DFT results

FeSb2 (I4/mcm), zinc-on-iron substitution (Zn_Fe), site fraction 1/8 / PBEsol / mean density of states in a window of roughly ±0.4 eV centred on E_F: 0.810 states/eV per atom / DOS spin polarization near E_F: -3.30 % / net magnetic moment of the simulation cell (spin only): 3.758 μB / largest local spin magnetic moment μ_spin: 1.749 μB
Ga2Al3P3As2 (Imm2) / PBE / volume per atom: 22 Å³ per atom
InN (F-43m), S substituting for N, 12.5% S / PBE / lattice parameter a: 5.178 angstrom / average distance from the impurity site to the 4 nearest atoms: 2.493 angstrom / relative change in volume per atom: 7.676 %
HfTiSe4 (P-3m1), S substituting for Se (next to 3 Ti), 1 in 16 / SevenNet-0 (machine-learned potential) (remark: doubtful: it includes the strain energy of another functional's geometry) / ΔE_sub: -0.2 eV
WMo(001) slab (Imma), t_film = 17.8 Å / r²SCAN / workfunction: 4.7 eV
PtIr2PdGe2Si2 (Pm) / SCAN (remark: doubtful: it includes the strain energy of another functional's geometry) / formation energy referenced to the Pm phases of PtPd3Ge2Si2 and PtIr3Ge2Si2: -33.20 meV atom⁻¹
Ta2Nb3CN4 (I4/mmm), (110) surface, 6.6 Å film / r²SCAN (remark: doubtful: it includes the strain energy of another functional's geometry) / surface energy γ: 1.5 J m⁻²
Al2PAs (R3m), neutral lithium at an interstitial site (Li_i), 28-atom supercell, referenced to the pure elements / PBE+D3(BJ) (remark: doubtful: it includes the strain energy of another functional's geometry) / formation energy: 0.2 eV
Mg2Cd2HgSe5 (C2) / PET-OMat-S+D3(BJ) (machine-learned potential) / Debye temperature from elastic wave velocities: 183.4 K
Li4AgCl5 (I4/mmm), selenium-on-chlorine substitution (Se_Cl) (next to 1 Ag and 5 Li), with 10% selenium / PW91 / net magnetic moment of the simulation cell (spin only): 0.933 μB / largest local spin magnetic moment μ_spin: 0.434 μB
SnPb2Ge3(100) slab (I-4m2), t_film = 9.0 Å / PBE / surface energy γ: 0.5 J m⁻²
Li2TaNbO6 (R3), neutral antisite niobium on the tantalum sublattice (Nb_Ta), 40 atoms/cell / HSE06 / calculated widest gap in the density of states around E_F: 5.008 eV / calculated occupied-unoccupied gap: 5.008 eV
MgCdZnO3(11-20) slab (P3m1), t_film = 4.6 Å / PBEsol / ionization potential (IP): 5.5 eV
rutile-type SiO2(110) slab, t_film = 5.9 Å / HSE06@PBE / electron affinity: 3.5 eV; vs measured: SiO2 (amorphous): electron affinity = 0.9 eV (300 K, approximate)
Ag2Cu, (0001) film, about 13 Å thick ({111} on the underlying cubic axes), with Mg for the outermost Ag / WC / mean density of states in a window of roughly ±0.2 eV centred on E_F: 0.373 states/eV per atom
ZrTiO4 (Pc) / PBEsol / formation enthalpy: -3.3 eV/atom; vs measured: ZrTiO4 (Pbcn): formation enthalpy = -2024.1 kJ/mol, or -3.4964 eV/atom (298 K)
hexagonal ReB2, selenium-on-boron substitution (Se_B), site fraction 1/16 / r²SCAN / ΔE_sub: 5.2 eV
GeSiO4(100) slab (Pmn21), t_film = 8.3 Å / LDA / ionization potential (IP): 7.2 eV
BeZnO2 (I-42d) / PBE / lattice parameter a: 4.301 angstrom / c: 8.017 angstrom / ρ: 4.764 g cm⁻³ / average distance from each atom to its closest neighbor: 1.754 angstrom / minimum distance between any two atoms: 1.674 angstrom
GaInO3(11-20) slab (R3c), t_film = 5.3 Å / WC / electron affinity: 5.4 eV
SrMg(110) slab (Pm-3m), t_film = 11.8 Å / PBE / average distance from each atom to its closest neighbor: 3.494 angstrom / film thickness (nucleus to nucleus): 9.084 angstrom / minimum distance between any two atoms: 3.469 angstrom
ZrGeTe4 (Cmc21) / r²SCAN / lattice parameter a: 4.034 angstrom / b-axis length: 16.77 angstrom / c: 11.15 angstrom / ρ: 5.934 g cm⁻³ / average distance from each atom to its closest neighbor: 2.739 angstrom / minimum distance between any two atoms: 2.694 angstrom; vs measured: a = 3.979, b = 15.93, c = 10.996 Å (150 K, diffraction, on the paper's own axes)
IrCo3GeSi3 (R3), gold-on-iridium substitution (Au_Ir), site fraction 1/4 / PBEsol / ΔE_sub: 2.4 eV
PbFCl-type SrFCl(100) slab, t_film = 6.2 Å / r2SCAN+D3(BJ)-ATM+SOC / ionization potential (IP): 7.3 eV